Calculated properties

NaCl-type HgO by PBEsol -> average volume per atom 14.1 Å³/atom; vs observed: HgO (Imm2): volume = 16.13 Å³/atom (diffraction)
C15 HfV2 (Fd-3m) by r2SCAN -> average volume per atom 16.1 Å³/atom; vs observed: volume = 16.54 Å³/atom (diffraction)
Sr2TiSnO6 (#225), 1/1 superlattice by CHGNet 0.3.0 (machine-learned potential) -> average volume per atom 13.1 Å³/atom
W (Im-3m) by r2SCAN+D3(BJ)-ATM -> average volume per atom 15.8 Å³/atom; vs observed: volume = 15.85 Å³/atom (298 K, diffraction)
Cd3ZnS2Te2 (Pm) by PBE -> average volume per atom 29.3 Å³/atom
cubic perovskite LaScO3 (#221) by r2SCAN -> average volume per atom 13.3 Å³/atom; vs observed: LaScO3 (Pnma): volume = 13.31 Å³/atom (diffraction)
In2AlGaSb4 (#6), 1/1 superlattice by r2SCAN -> average volume per atom 32.1 Å³/atom
Nb4CN2 (#119) by PET-OMat-S (machine-learned potential) -> average volume per atom 12.4 Å³/atom
NbW2CrAsP (P4mm), 1 + 1 superlattice by PBE -> average volume per atom 15.2 Å³/atom
ScInAlN3 (#8) by PET-OMat-S (machine-learned potential) -> average volume per atom 13.5 Å³/atom
FeNiSeTe (#156), 3/3 superlattice by PET-OMat-S (machine-learned potential) -> average volume per atom 17.2 Å³/atom
Mg3In3SiGe (#6), 1/1 superlattice by RPBE -> average volume per atom 24.6 Å³/atom
zinc-blende AlAs (F-43m) by PBE+D3(BJ) -> average volume per atom 22.8 Å³/atom; vs observed: volume = 22.67 Å³/atom (diffraction)
AlGaPAs (#115), 2/2 superlattice by PET-OMat-S (machine-learned potential) -> average volume per atom 22.2 Å³/atom
Nb2CN (#187), 1/1 superlattice by r2SCAN -> average volume per atom 11.2 Å³/atom
Ga3AlAs4 (#38) by r2SCAN -> average volume per atom 22.8 Å³/atom